Calculations on Heusler FeCo2In with r2SCAN meta-GGA yield an energy of formation of 0.02 eV/atom.
With DFT (PBEsol), we obtain for NaIn3P2S2 in P-4m2 an energy of formation of -0.52 eV/atom.
With r2SCAN meta-GGA, we obtain for SnHg3SeTe3 in R3m (remark: doubtful: it includes the strain energy of another functional's geometry) an energy of formation of -0.12 eV/atom.
With AM05, we obtain for cesium telluride (Cs2Te) in Fm-3m an energy of formation of -1.02 eV/atom. As measured, Cs2Te (Pnma) has a formation enthalpy of -363 kJ/mol (at 298.15 K, by solution calorimetry).
Calculations on the niobium nickel silicide NbNi2Si2 in I4/mmm with BLYP yield an energy of formation of -0.39 eV/atom.
Calculations on the hafnium zirconium nitride Hf2ZrN in Immm with N12 yield an energy of formation of -0.91 eV/atom.
Calculations on ScAuS2 in R-3m with r2SCAN meta-GGA yield an energy of formation of -1.41 eV/atom.
Calculations on the cesium rubidium indium iodide Cs2RbInI4 in P2/m with r2SCAN meta-GGA yield an energy of formation of -1.56 eV/atom.